BEEF-vdW run on geikielite (MgTiO3) (R-3) finished: aggregate shear modulus = 85.8 GPa, isotropic Young's modulus = 218 GPa, ν (polycrystalline) = 0.269, elastic constant C11 = 312 GPa, elastic constant C12 = 125 GPa, elastic constant C13 = 76.3 GPa
HSEsol run on ulexite (NaCaB5O6(OH)6·5H2O) finished: aggregate shear modulus = 20.7 GPa, isotropic Young's modulus = 53.3 GPa, ν (polycrystalline) = 0.285, elastic constant C11 = 86.3 GPa, elastic constant C12 = 19.4 GPa, elastic constant C13 = 21.6 GPa
r²SCANh run on holmium vanadate (I4_1/amd, No. 141) finished: aggregate shear modulus = 57.6 GPa, isotropic Young's modulus = 153 GPa, ν (polycrystalline) = 0.331, elastic constant C11 = 275 GPa, elastic constant C12 = 53.3 GPa, elastic constant C13 = 93.9 GPa [observed: C11 246.4 GPa]
r2SCAN run on altaite (lead monotelluride) finished: aggregate shear modulus = 26.2 GPa, isotropic Young's modulus = 65.2 GPa [observed: shear modulus 22 GPa (cubic, polycrystal, 293 K), Young's modulus 56 GPa (cubic, 293 K, polycrystal average from single-crystal data)]
AM05 run on rock-salt lanthanum monotelluride (Fm-3m, No. 225) finished: aggregate shear modulus = 22.9 GPa, isotropic Young's modulus = 61.0 GPa, ν (polycrystalline) = 0.331, elastic constant C11 = 156 GPa, elastic constant C12 = 12.4 GPa, elastic constant C13 = 12.4 GPa
PBE0 run on antifluorite diberyllium boride finished: aggregate shear modulus = 101 GPa, isotropic Young's modulus = 248 GPa, ν (polycrystalline) = 0.228, elastic constant C11 = 244 GPa, elastic constant C12 = 106 GPa, elastic constant C13 = 106 GPa [observed: shear modulus 130 GPa (ceramic, contains BeO and BeB2 impurities, some porosity)]
LDA run on terbium(III) nitride (Fm-3m, No. 225) finished: aggregate shear modulus = 135 GPa, isotropic Young's modulus = 325 GPa, ν (polycrystalline) = 0.206, elastic constant C11 = 394 GPa, elastic constant C12 = 80.1 GPa, elastic constant C13 = 80.1 GPa
vdW-DF2 run on GdAlO3 perovskite (Pnma) finished: aggregate shear modulus = 102 GPa, isotropic Young's modulus = 256 GPa, ν (polycrystalline) = 0.252, elastic constant C11 = 259 GPa, elastic constant C12 = 115 GPa, elastic constant C13 = 96.0 GPa [observed: shear modulus 120 GPa (perovskite, isotropic aggregate)]
optB86b-vdW run on zircon-type terbium orthovanadate finished: aggregate shear modulus = 50.1 GPa, isotropic Young's modulus = 134 GPa, ν (polycrystalline) = 0.338, elastic constant C11 = 253 GPa, elastic constant C12 = 48.9 GPa, elastic constant C13 = 85.6 GPa [observed: C11 240 GPa, C12 55 GPa]
BEEF-vdW run on spinel CdCr2Se4 (Fd-3m) finished: aggregate shear modulus = 23.6 GPa, isotropic Young's modulus = 62.7 GPa, ν (polycrystalline) = 0.327, elastic constant C11 = 81.2 GPa, elastic constant C12 = 50.1 GPa, elastic constant C13 = 50.1 GPa
LAK run on scheelite-type calcium wolframate finished: aggregate shear modulus = 42.2 GPa, isotropic Young's modulus = 109 GPa, ν (polycrystalline) = 0.296, elastic constant C11 = 159 GPa, elastic constant C12 = 67.1 GPa, elastic constant C13 = 54.1 GPa [observed: shear modulus 37.23 GPa (tetragonal, 293 K, Hill average of single-crystal elastic constants), Young's modulus 96 GPa, Poisson's ratio 0.29, C11 141 GPa (scheelite, single crystal, 298 K), C12 63.5 GPa (300 K, ultrasound velocities), C13 58.9 GPa (4.2 K, ultrasound velocities)]
vdW-DF2 run on orthorhombic trichromium dicarbide finished: aggregate shear modulus = 136 GPa, isotropic Young's modulus = 349 GPa, ν (polycrystalline) = 0.285, elastic constant C11 = 386 GPa, elastic constant C12 = 181 GPa, elastic constant C13 = 212 GPa [observed: shear modulus 182 GPa (polycrystal, ultrasonic interferometry), Young's modulus 373 GPa (orthorhombic, ceramic), Poisson's ratio 0.28]
r2SCAN run on rutile nickelous fluoride finished: aggregate shear modulus = 45.6 GPa, isotropic Young's modulus = 122 GPa, ν (polycrystalline) = 0.342, elastic constant C11 = 153 GPa, elastic constant C13 = 98.3 GPa, elastic constant C33 = 230 GPa [observed: shear modulus 45.9 GPa (rutile, 300 K, Hill average from single-crystal elastic constants, ultrasonic pulse), Poisson's ratio 0.331 (rutile, 300 K, Hill average from single-crystal elastic constants, ultrasonic pulse), C11 145 GPa (300 K, ultrasonic pulse superposition), C13 90.9 GPa (300 K, ultrasonic pulse superposition), C33 220.8 GPa (300 K, ultrasonic pulse superposition)]
SCAN run on SrGeO3 (Pm-3m) finished: aggregate shear modulus = 133 GPa, isotropic Young's modulus = 324 GPa, ν (polycrystalline) = 0.214, elastic constant C11 = 324 GPa, elastic constant C12 = 121 GPa, elastic constant C13 = 121 GPa
OFR2 run on Zr3Al (Pm-3m) finished: aggregate shear modulus = 60.6 GPa, isotropic Young's modulus = 152 GPa, ν (polycrystalline) = 0.255, elastic constant C11 = 156 GPa, elastic constant C12 = 77.5 GPa, elastic constant C13 = 77.5 GPa [observed: Young's modulus 135 GPa (L1_2)]
r²SCAN+rVV10 run on cubic perovskite potassium zinc trifluoride finished: aggregate shear modulus = 41.5 GPa, isotropic Young's modulus = 108 GPa, ν (polycrystalline) = 0.297, elastic constant C11 = 153 GPa, elastic constant C12 = 56.2 GPa, elastic constant C13 = 56.2 GPa [observed: shear modulus 39.2 GPa (perovskite, 295 K, Hill average of measured single-crystal constants, ultrasonic pulse), Poisson's ratio 0.289 (perovskite, 295 K, Hill average of measured single-crystal constants, ultrasonic pulse), C11 134.5 GPa, C12 52.7 GPa]